First-principles data

Formula & Space group & System & Theory & Remark & Result & observed \\
\hline
NiPt₄Co & P4/mmm, no. 123 & +0.75% uniaxial strain parallel to [100] & PBEsol+DMFT & - & largest local d moment surviving at long times in the paramagnet 1.329 μB; largest instantaneous d-electron local moment 1.803 μB; quasiparticle mass enhancement factor m*/mb 2.103 & - \\
SnAcMgBr & R3̄m, no. 166 & - & r2SCAN+D3(BJ) & - & theoretical density 5.696 g/cc; avg. NN distance rNN 3.074 angstrom; cell parameter a 4.805 angstrom; c-axis lattice parameter 39.36 angstrom; mean distance between the tin site and the 7 closest atoms 3.092 angstrom & - \\
BiSnIn₂Au & P3m1, no. 156 & - & OFR2 & - & electronic DOS in a window of about ±0.2 eV centered on the Fermi energy 0.477 states/eV per atom & - \\
Sn3Ge6Si & R3m & - & rev-vdW-DF2 & - & volume per atom 27.3 Å3/atom & - \\
KMg₄SbBi₂ & P4/mmm, no. 123 & - & PBEsol & without LO-TO splitting & top zone-centre optical mode 264 cm⁻¹ & - \\
ScLaO₃ & R3̄, no. 148 & - & r2SCAN+D3(BJ)-ATM+SOC & - & calculated band gap 4.47 eV & ScLaO3 (Pnma): band gap = 6.0 eV (onset of optical conductivity) \\
Ca2AuAl7 & P-4m2 & - & r2SCAN & - & calculated band gap 0.00 eV & - \\
InPdPt & C2/m, no. 12 & - & PBEsol & - & volume per atom 16.3 Å3/atom & - \\